First-principles data

GGA-PBEsol run on chalcopyrite CuInSe2 [I-42d], (110) surface, 8.2 Å film finished: ionization potential (IP) = 5.0 eV; vs experiment: CuInSe2 (I-42d): ionisation energy = 5.65 eV (single crystal, (011) face, photoelectron spectroscopy)
LAK run on Hf2S2SeTe, sheet (remark: doubtful) finished: ionization potential (IP) = 5.1 eV
LDA run on CdPbO2 [P4mm], sheet, 1 layer (remark: doubtful) finished: ionization potential (IP) = 4.0 eV
GGA-PBEsol run on Ga2AsP [Cm], (010) surface, 11.7 Å film finished: ionization potential (IP) = 5.2 eV
HSE06@PBE run on orthorhombic Mg4ZnO5(010) [Immm], 8.4 Å slab finished: ionization potential (IP) = 6.3 eV
GGA-PBEsol run on Cd3SSe2 [P-3m1], (10-10) surface, 6.8 Å film finished: ionization potential (IP) = 4.3 eV
GGA-PBE run on monoclinic HfZrS4 [P2/m], sheet, 1L finished: ionization potential (IP) = 6.5 eV
PBE0@PBE run on rhombohedral Li2NbBiO6(11-20) [R-3], 10.5 Å slab finished: ionization potential (IP) = 8.8 eV
r2SCAN+rVV10 run on rhombohedral GST-124 (GeSb2Te4) [R3m], sheet, 1L (remark: doubtful) finished: ionization potential (IP) = 4.6 eV
LAK run on rhombohedral MoAsF [R3m], sheet, 2-layer-thick film (remark: doubtful) finished: ionization potential (IP) = 5.9 eV
PBE+D3(BJ) run on theta-aluminum(III) oxide(001) [C2/m], 16.4 Å slab finished: ionization potential (IP) = 6.8 eV
GGA-PBEsol run on ferruccite (sodium borofluoride) [Cmcm], (001) facet, 3.5 Å slab finished: ionization potential (IP) = 9.1 eV
GGA-PBE run on orthorhombic InAlN2(010) [Pmc2_1], 5.8 Å slab finished: ionization potential (IP) = 5.2 eV
RPBE run on orthorhombic bismuth selenide iodide (BiSeI) [Pnma], (010) facet, 6.3 Å slab finished: ionization potential (IP) = 5.3 eV; vs experiment: BiSeI (Pnma): ionisation energy = 6.3 eV (approximate, BiOI contamination on sample surface)
HSE run on CuPt-ordered In2PAs(11-20) [R3m], 8.5 Å slab finished: ionization potential (IP) = 5.4 eV
PW91 run on monoclinic Al6As2PSb3(010) [Cm], 18.7 Å slab finished: ionization potential (IP) = 4.8 eV
PBE+D3(BJ) run on orthorhombic arsenic, sheet, 1L finished: ionization potential (IP) = 4.1 eV
HSE06@PBE run on cubic ZrPtSi(110) [F-43m], 10.7 Å slab (remark: doubtful: the step to a band edge, which was taken from another method's bands, may not hold here) finished: ionization potential (IP) = 3.9 eV
GGA-PBE run on CsRbCl2 [P-3m1], (10-10) surface, 16.0 Å film finished: ionization potential (IP) = 6.3 eV
r2SCAN+rVV10 run on rhombohedral SnSb2Se2Te2 [R3m], sheet, 1L (remark: doubtful) finished: ionization potential (IP) = 5.2 eV
WC run on orthorhombic LaTaN2O(110) [Fmmm], 8.4 Å slab finished: ionization potential (IP) = 4.6 eV
HSE run on diantimony trisulfide (Sb2S3), Sn(Sb) (3-fold site) in a sheet, 1 of 12 replaced finished: ionization potential (IP) = 6.2 eV
LDA run on HfSSe, neutral V(Hf) (next to 4 S and 2 Se) in a sheet, calculated in a cell of 27 atoms (remark: doubtful) finished: ionization potential (IP) = 6.4 eV
GGA-PBEsol run on hexagonal indium(II) sulfide (InS) [P6_3/mmc], sheet, 2-layer-thick film finished: ionization potential (IP) = 6.1 eV
PBE+D3 run on wurtzite cadmium monosulfide(10-10), 14.5 Å slab finished: ionization potential (IP) = 6.0 eV; vs experiment: CdS (P63mc): ionisation energy = 7.26 eV (photoemission)
LDA run on MgZnO2 [Cm], (010) surface, 6.6 Å film finished: ionization potential (IP) = 5.8 eV
LDA run on B3 zinc monoxide(110), 8.2 Å slab finished: ionization potential (IP) = 6.4 eV; vs experiment: ZnO (P63mc): ionisation energy = 7.82 eV (photoemission threshold)
GGA-PBE run on rhombohedral Ga5As2Sb3(11-20) [R3m], 6.4 Å slab finished: ionization potential (IP) = 4.8 eV
HSE06@PBE run on Al2TeSe, sheet (remark: doubtful) finished: ionization potential (IP) = 5.7 eV
optB88-vdW run on Pb8SeS7, sheet finished: ionization potential (IP) = 4.6 eV
PW91 run on rutile tin(IV) oxide(100) [P4_2/mnm], 9.6 Å slab finished: ionization potential (IP) = 7.8 eV; vs experiment: SnO2 (P42/mnm): ionisation energy = 8.6 eV
PBE0@PBE run on monoclinic WMoS3Te [Pm], sheet, 1L (remark: doubtful) finished: ionization potential (IP) = 6.5 eV